Formula & Symmetry & System & Method & Remark & Result & experiment \\
\hline
purple gold & Fm$\bar{3}$m, cubic & on the lattice of PtAl2 & DFT-PBEsol & - & elastic stiffness coefficient c$_{44}$ 54.58 GPa; Poisson's ratio ν$_H$ in the Hill approximation 0.366; longitudinal sound velocity v$_l$ (polycrystalline) 5.017 km s⁻¹; polycrystalline shear wave velocity 2.303 km s⁻¹; Debye temperature Θ$_D$ from the average sound velocity 300.2 K & unstrained AuAl2 (CaF2 type, Fm-3m): Debye temperature = 297 K (calorimetric, from 1.4-4.2 K heat capacity, low-temperature calorimetry) \\
Sc$_3$PbC & Pm$\bar{3}$m, cubic & - & rev-vdW-DF2 & without LO-TO splitting & ω$_{max}$(Γ) 477 cm⁻¹ & - \\
L12 lanthanum tristannide & - & - & PET-OMAD-S (machine-learned potential) & - & B$_0$ 58 GPa & bulk modulus = 51.5 GPa (295 K, from elastic constants of the neutron phonon dispersion) \\
BeZnSeTe & P3m1, trigonal & -0.5% biaxial strain in the (0001) plane & DFT-PBEsol & - & V/N 22 Å³ per atom & - \\
RuGa & Pm$\bar{3}$m, cubic & on the lattice of RuSi & DFT (LDA) & - & density of states N(E) averaged over approximately E$_F$ ± 0.2 eV 0.793 states/eV per atom; mean magnitude of the group velocity on the Fermi surface 5.242 10⁵ m/s & - \\
Li$_2$ClF & P4/mmm, tetragonal & - & LAK & doubtful: the cell and its end members may not have kept one structure & energy of mixing ΔE$_{mix}$ (reference states: LiCl and LiF, both in space group Fm$\bar{3}$m) 197.9 meV per atom & - \\
cadmium(II) chloride & R$\bar{3}$m, rhombohedral & at 3 GPa & PET-MAD-S 1.6+D3(BJ) (machine-learned potential) & - & V/N 23 Å³ per atom & CdCl2 (R-3m) at ambient pressure: volume = 24.94 Å³/atom (diffraction) \\
TaNbC$_2$ & P4/mmm, tetragonal & - & MACE-MPA-0 (machine-learned potential) & - & softest optical mode frequency at q = 0 (negative if unstable) 139.9 cm⁻¹ & - \\